Computed values

PBEsol run on PbGe₃C₂ in P3m1, #156, at a pressure of 5 GPa (remark: without LO-TO splitting) finished: highest Γ-point phonon frequency = 692 cm^-1
MACE-MPA-0 (machine-learned potential) run on SrMgS2O8 in R-3, +3% biaxial strain in the (0001) plane, other dimensions held (remark: without LO-TO splitting) finished: highest Γ-point phonon frequency = 1096 cm^-1
PBEsol run on Ge₂SiN₄ in Imma, #74, ε_biax = -0.75% in the (001) plane (remark: without LO-TO splitting) finished: highest Γ-point phonon frequency = 885 cm^-1
r2SCAN run on Al₂In₂SbAs₃ in Cm, #8 (remark: without LO-TO splitting) finished: highest Γ-point phonon frequency = 347 cm^-1
r2SCAN run on cadmium lead nitride CdPbN₂ in I4̄2d, #122 (remark: without LO-TO splitting) finished: highest Γ-point phonon frequency = 544 cm^-1
GFN1-xTB (tight binding) run on Pb₄SSe₂Te in P4/mmm, #123, ε_biax = -1% in the (001) plane (remark: without LO-TO splitting) finished: highest Γ-point phonon frequency = 241 cm^-1
HSE06 run on Ru₄Sr₂Ge₂AsP in Amm2, #38, ε_biax = +2% in the (100) plane (remark: without LO-TO splitting) finished: highest Γ-point phonon frequency = 392 cm^-1
PET-OMat-S (machine-learned potential) run on calcium rhodium gallium nitride Ca₂RhGaN in P4/mmm, #123 (remark: without LO-TO splitting) finished: highest Γ-point phonon frequency = 738 cm^-1
MACE-MPA-0 (machine-learned potential) run on Ta3PtN in Pmmm (remark: without LO-TO splitting) finished: highest Γ-point phonon frequency = 480 cm^-1
PBEsol run on gold titanium selenide Au₂TiSe₃ in Imm2, #44 (remark: without LO-TO splitting) finished: highest Γ-point phonon frequency = 332 cm^-1
rVV10 run on indium aluminum oxide InAlO₃ in Cmc2₁, #36 (remark: without LO-TO splitting) finished: highest Γ-point phonon frequency = 756 cm^-1
HSE06 run on Sc-Co-Au compound Sc₃CoAu₂ in P4/mmm, #123 (remark: without LO-TO splitting) finished: highest Γ-point phonon frequency = 244 cm^-1
r2SCAN run on MgCd3S3Se in P3m1, at 2 GPa (remark: without LO-TO splitting) finished: highest Γ-point phonon frequency = 333 cm^-1
PBEsol run on Zn₃HgSe₂Te₂ in R3m, #160, uniaxial strain ∥ [11̄00]: -1% (remark: without LO-TO splitting) finished: highest Γ-point phonon frequency = 220 cm^-1
PET-MAD-S 1.6 (machine-learned potential) run on rubidium silver telluride RbAgTe in P6̄m2, #187 (remark: without LO-TO splitting) finished: highest Γ-point phonon frequency = 134 cm^-1
PBEsol run on ZrNbRu in I4mm, on the lattice of TaNbRu (remark: without LO-TO splitting) finished: highest Γ-point phonon frequency = 277 cm^-1
PET-OMAD-S (machine-learned potential) run on B₅N₄P in I4̄, #82 (remark: without LO-TO splitting) finished: highest Γ-point phonon frequency = 1082 cm^-1
HSE06 run on wurtzite ZnS in P6₃mc, #186, [11̄00], [0001] shear strain component = +2.25% (remark: without LO-TO splitting) finished: highest Γ-point phonon frequency = 334 cm^-1 [experiment: unstrained ZnS (F-43m): highest zone-centre phonon = 277 cm⁻¹ (Raman scattering at room temperature)]
r2SCAN run on Au-In compound Au₂In in Cmcm, #63 (remark: doubtful: it relaxed to a cell whose proportions differ from the given one's by over 8%; without LO-TO splitting) finished: highest Γ-point phonon frequency = 147 cm^-1
r2SCAN run on SnGeS₄ in Cmmm, #65 (remark: without LO-TO splitting) finished: highest Γ-point phonon frequency = 380 cm^-1
r2SCAN+rVV10 run on As₂STeSe in P2/m, #10 (remark: without LO-TO splitting) finished: highest Γ-point phonon frequency = 249 cm^-1
r2SCAN run on Li2GaAlSe2S2 in C2 (remark: without LO-TO splitting) finished: highest Γ-point phonon frequency = 443 cm^-1
PBEsol run on Ga5C3N in P63mc, on the lattice of Al5C3N (remark: without LO-TO splitting) finished: highest Γ-point phonon frequency = 793 cm^-1
r2SCAN run on AgTl₄Br₃I₂ in C2/m, #12 (remark: without LO-TO splitting) finished: highest Γ-point phonon frequency = 127 cm^-1
PBEsol run on Ba4BiAsO8 in Cmmm (remark: without LO-TO splitting) finished: highest Γ-point phonon frequency = 651 cm^-1
Stillinger-Weber (force field) run on cadmium mercury zinc selenide CdHg₂Zn₃Se₆ in P3m1, #156 (remark: without LO-TO splitting) finished: highest Γ-point phonon frequency = 323 cm^-1
HSE06 run on Ir-Pt-Zn compound IrPt₂Zn in P4/mmm, #123 (remark: without LO-TO splitting) finished: highest Γ-point phonon frequency = 207 cm^-1
HSE06 run on V-Cu-Au compound VCuAu₂ in I4̄m2, #119 (remark: not the ground state; doubtful: the cell isn't fully relaxed; without LO-TO splitting) finished: highest Γ-point phonon frequency = 205 cm^-1
HSEsol run on niobium titanium aluminum boride NbTi₂AlB in P4/mmm, #123, same cell size and shape as HfTi₂AlB (remark: without LO-TO splitting) finished: highest Γ-point phonon frequency = 731 cm^-1
PBEsol run on HgSb₂S₄ in C2/m, #12 (remark: without LO-TO splitting) finished: highest Γ-point phonon frequency = 352 cm^-1
PBEsol run on AlInPAs in Pmm2, #25 (remark: without LO-TO splitting) finished: highest Γ-point phonon frequency = 404 cm^-1
HSE06 run on LaOBr in P4/nmm, #129 (remark: doubtful: it relaxed to a cell whose proportions differ from the given one's by over 8%; without LO-TO splitting) finished: highest Γ-point phonon frequency = 489 cm^-1